At the r2SCAN level, D022 TaPt₃ [I4/mmm, #139] shows an atomic volume of 15.6 Å^3/atom. Measurements on TaPt3 (Pmmn) find a volume of 15.39 Å³/atom (diffraction).

At the HSE06 level, Al4NPBi2 [Pm] shows a calculated energy gap of 0.00 eV.

According to r2SCAN, WSi [P4/nmm, #129] (remark: without LO-TO splitting) has a highest-frequency Γ mode without LO–TO splitting of 389 cm-1.

At the PET-OMAD-S (machine-learned potential) level, TaNb2AsP2 [Imm2] shows a ΔH_f of -0.95 eV atom⁻¹.

At the r2SCAN level, Mg₂FeH₆ [Fm-3m, #225] (under 20 GPa pressure) shows a calculated energy gap of 2.61 eV.

According to r2SCAN, Hg₃ZnS₂Te₂ [Pmm2, #25] ((001) biaxial strain, ε = -1.2%) (remark: without LO-TO splitting) has a highest-frequency Γ mode without LO–TO splitting of 258 cm-1.

According to r2SCAN, AgInCl4 [I-4] (at 1.5 GPa) (remark: doubtful: two programs disagree under PBEsol) has a c lattice constant of 11.26 angstrom.

At the SevenNet-0 (machine-learned potential) level, Au₂CdGeS₃Se [Cm, #8] shows an isotropic shear modulus μ (Hill approximation) of 6.82 GPa, a VRH Young's modulus of 18.42 GPa, a ν_H of 0.350, a polycrystalline longitudinal sound velocity of 2.167 km/s, a speed of sound (shear waves, polycrystal) of 1.042 km/s and an elastic-constant Debye temperature T_D of 119.4 K.

According to revTPSS, Mg3ZnO4 [Cmmm] has a calculated min. direct gap of 3.501 eV.

At the sX-LDA level, I₃F [Cmc2₁, #36] shows an atomic volume of 34.2 Å^3/atom.

According to HSE06, SrHfP₂O₈ [P-3m1, #164] has a calculated min. direct gap of 6.086 eV.

At the r2SCAN level, Li₂MgGeSe₃S [P1, #1] shows an average electronic part of the relative permittivity of 4.644 and a long-wavelength index of refraction (isotropic average) of 2.155.